Calculated properties

1. Na4FeO3 [Pmmn]: DFT (r2SCAN) formation enthalpy -1.41 eV/atom; vs measured: Na4FeO3 (Cc): formation enthalpy -1206 kJ/mol (298 K, acid solution calorimetry)
2. Ni6MnO8 [No. 8]: r2SCAN+U formation enthalpy -1.31 eV/atom
3. TaNbS2Cl6 [No. 9]: r2SCAN+rVV10 formation enthalpy -1.42 eV/atom
4. Cs5AgS2 [No. 44]: DFT (PBE) formation enthalpy -0.72 eV/atom
5. K2CuF6 [No. 139]: DFT (r2SCAN) formation enthalpy -2.21 eV/atom
6. BiCdO2Cl [No. 63]: r2SCAN+rVV10 formation enthalpy -1.37 eV/atom
7. Mg6MnO8 [No. 225]: DFT (r2SCAN) formation enthalpy -2.82 eV/atom
8. PtBe4Al [No. 216]: DFT (r2SCAN) formation enthalpy -0.47 eV/atom
9. LiMnCrO4 [No. 26]: r2SCAN+U formation enthalpy -2.17 eV/atom
10. Sr2Tl3Bi5 [Cmmm]: DFT (r2SCAN) formation enthalpy -0.40 eV/atom
11. SrPd3Ga2 [No. 191]: DFT (r2SCAN) formation enthalpy -0.81 eV/atom
12. Sr3Os2Tc2O12 [No. 115]: r2SCAN+rVV10 formation enthalpy -2.09 eV/atom
13. NaPbAsTe3 [No. 8]: r2SCAN+rVV10 formation enthalpy -0.42 eV/atom
14. SrIn2O4 [Fd-3m]: r2SCAN+rVV10 formation enthalpy -2.23 eV/atom
15. CaZn2Sb2 [P-3m1]: r2SCAN+rVV10 formation enthalpy -0.55 eV/atom
16. LaSc(BO3)2 [P-31c]: DFT (PBE) formation enthalpy -3.04 eV/atom
17. BaSr3(O2)4 [Cmmm]: DFT (r2SCAN) formation enthalpy -2.07 eV/atom
18. Pd2IrTe4 [R-3m]: r2SCAN+rVV10 formation enthalpy -0.30 eV/atom
19. NaNi2P2 [No. 139]: DFT (PBE) formation enthalpy -0.53 eV/atom
20. CsCr5Te2Se6 [No. 12]: DFT (r2SCAN) formation enthalpy -0.87 eV/atom
21. K2AgMnCl6 [No. 87]: r2SCAN+U formation enthalpy -1.58 eV/atom
22. CaY2Al3Si3 [No. 189]: DFT (r2SCAN) formation enthalpy -0.57 eV/atom
23. Fe2CoSi [No. 215]: DFT (r2SCAN) formation enthalpy -0.33 eV/atom
24. U7Si2As [No. 41]: DFT (r2SCAN) formation enthalpy -0.34 eV/atom